Calculated properties

ordered InP$_{0.6}$As$_{0.4}$ [C2] was studied in SCAN+rVV10, where its volume equals 26.4 Å³ per atom. Sc3Ga2N5 [C2/m] was studied in PET-MAD-S 1.6 (machine-learned potential), where its volume equals 10.6 Å³ per atom. MgYSiGe$_2$ [P3m1] was studied in HSE06, where its volume equals 21.5 Å³ per atom. Experimentally, Te (P3121) has a volume of 33.94 Å³/atom (diffraction). Te [R-3] was studied in HSE06, where its volume equals 38.5 Å³ per atom. La$_2$AlSn [Amm2] was studied in r2SCAN, where its volume equals 31.1 Å³ per atom. Experiment gives unstrained Cs2NaAlF6 (R-3m) a volume of 16.46 Å³/atom (diffraction). cubic Cs$_2$NaAlF$_6$ [Fm-3m] (-1% (001) biaxial strain) was studied in PET-OMat-S (machine-learned potential), where its volume equals 16.6 Å³ per atom. Zn4Sn3GeN8 [P1] (at 5 GPa) was studied in PET-OMat-S+D3(BJ) (machine-learned potential), where its volume equals 12.6 Å³ per atom. Within r2SCAN, In$_2$GaAlP$_3$Sb [Cm] (+2% (001) biaxial strain) is found to have a volume of 25.5 Å³ per atom. Ga2CO [I-42d] was studied in PBEsol, where its volume equals 12.1 Å³ per atom. Mg3ZnGe2O8 [R-3m] was studied in HSE06, where its volume equals 10.1 Å³ per atom. Within TM, Li$_2$SnF$_6$ [P-31m] is found to have a volume of 10.5 Å³ per atom. Within PET-OMat-S (machine-learned potential), Ca$_2$SiSe$_2$S$_2$ [Cc] is found to have a volume of 25.1 Å³ per atom. Within MACE-MPA-0 (machine-learned potential), MgCd3B8 [P6/mmm] is found to have a volume of 10.9 Å³ per atom. Within PET-OMat-S (machine-learned potential), Rb2LiBi [Cmcm] (+2% biaxial strain in the (001) plane) is found to have a volume of 43.7 Å³ per atom. ZrAuZn$_4$ [P6/mmm] was studied in rMS-RPBEl, where its volume equals 16.1 Å³ per atom. Within r2SCAN, Mg$_5$CdZn$_4$Sn$_2$ [I4/mmm] (+0.8% (001) biaxial strain) is found to have a volume of 19.6 Å³ per atom. Within PBEsol, Sr2Au3Ge [R-3m] (-1.5% biaxial strain in the (0001) plane) is found to have a volume of 21.6 Å³ per atom. Ba$_2$MgCdZn$_2$Se$_6$ [C2/m] (-0.8% (010) biaxial strain) was studied in PET-MAD-S 1.6 (machine-learned potential), where its volume equals 25.4 Å³ per atom. CsRbAg$_2$BrCl$_3$ [Cm] was studied in r2SCAN, where its volume equals 32.3 Å³ per atom. Experimentally, unstrained Nb3Ir (Pm-3n) has a volume of 16.92 Å³/atom (diffraction). Within HSE06, Nb$_3$Ir [Pm-3n] (+0.5% (001) biaxial strain) is found to have a volume of 17.0 Å³ per atom. Within r²SCAN+rVV10, AlB$_2$P$_3$ [P3m1] is found to have a volume of 14.4 Å³ per atom. Na$_2$ScSbSe$_4$ [P2/m] was studied in PBEsol, where its volume equals 23.9 Å³ per atom. InGa$_6$P$_5$As$_2$ [R3m] was studied in PET-MAD-S 1.6 (machine-learned potential), where its volume equals 21.7 Å³ per atom. In the lab, BaAuSn3 (I4mm) shows a volume of 27.75 Å³/atom (293 K, diffraction). Within r2SCAN, BaAuSn3 [I4mm] is found to have a volume of 28.6 Å³ per atom.